First-principles data

r2SCAN predicts that Bi5As4Te (Immm) has a cell volume per atom of 28.4 Å³/atom.
r2SCAN gives Hf₃Si₂ (#127) a cell volume per atom of 17.9 Å³/atom.
vdW-DF-C09 predicts that manganese sesquioxide (Mn₂O₃) (#206) has a cell volume per atom of 10.4 Å³/atom. When it is measured, the volume is 10.48 Å³/atom (diffraction).
vdW-DF-C09 gives Cd2SnGeP2Sb2 (C2) a cell volume per atom of 28.5 Å³/atom.
PBEsol predicts that GePb6C6Sn (R3m) has a cell volume per atom of 19.6 Å³/atom.
r2SCAN+D3(BJ) predicts that AgO₂F (#20) has a cell volume per atom of 12.6 Å³/atom.
r2SCAN gives Ir2Sn2SeS (Pc) (+2.4% biaxial strain in the (010) plane) a cell volume per atom of 20.3 Å³/atom.
PBEsol gives L12 UIn₃ (remark: not the ground state) a cell volume per atom of 23.6 Å³/atom. Measurements on it find a volume of 24.35 Å³/atom (diffraction).